Calculations on Co<sub>2</sub>TiO<sub>4</sub> (cobalt orthotitanate) [#227] with r2SCAN+U+rVV10 yield a maximum local moment m<sub>max</sub> of 2.60 Bohr magnetons, a magnetic polarization J of 0.94 T and an energy gain of the FM state over the most stable alternative spin configuration of 3 meV per magnetic atom. Measurements on Co2TiO4 (alloy, Fd-3m) find an ordered moment of 2.11 μB (for Co, 1.6 K, neutron powder diffraction).
With r2SCAN+D4, we obtain for N<sub>2</sub>S<sub>3</sub>Cl [#2] an average volume per atom of 19.1 Å³/atom. As measured, N2S3Cl (Pbca) has a volume of 19.44 Å³/atom (diffraction).
With HSE06, we obtain for Ba<sub>2</sub>Be<sub>2</sub>SnO<sub>6</sub> [#166] a formation energy of -2.53 eV/atom.
Calculations on KMnF<sub>2</sub> [#47] with r2SCAN+U yield a maximum local moment m<sub>max</sub> of 4.24 Bohr magnetons, a magnetic polarization J of 0.00 T and an energy gain of the FM state over the most stable alternative spin configuration of -46 meV per magnetic atom.
With r²SCAN, we obtain for D022 hafnium trialuminide a formation energy of -0.42 eV/atom.
Calculations on Li<sub>5</sub>Ni<sub>3</sub>Ga<sub>4</sub> [#164] with r²SCAN yield a ρ<sub>calc</sub> of 5.46 g cm⁻³, an energy above the lowest-energy combination of other phases of 3 meV per atom, a cohesive energy of 3.10 eV/atom and an electronic DOS g(E<sub>F</sub>) of 0.37 per eV per atom.
With r²SCAN, we obtain for Ca2IrSi2 [Immm] a ρ<sub>calc</sub> of 5.53 g cm⁻³, a cohesive energy of 4.91 eV/atom and an electronic DOS g(E<sub>F</sub>) of 0.456 per eV per atom.
Calculations on BaCo2Ga2 [I4/mmm] with r²SCAN yield a net magnetic moment μ of 0.00 μ_B/atom.
Calculations on Ag<sub>2</sub>CoI<sub>4</sub> [#121] with r2SCAN+U+rVV10 yield a net magnetic moment μ of 0.00 μ_B/atom.
With r2SCAN+rVV10, we obtain for KMnFeF<sub>6</sub> [#47] a formation energy of -2.87 eV/atom.
With r²SCAN, we obtain for LaCuZnAs<sub>2</sub> [#156] a net magnetic moment μ of 0.00 μ_B/atom.
With PBE, we obtain for UCu<sub>5</sub> [#216] a net magnetic moment μ of 0.00 μ_B/atom.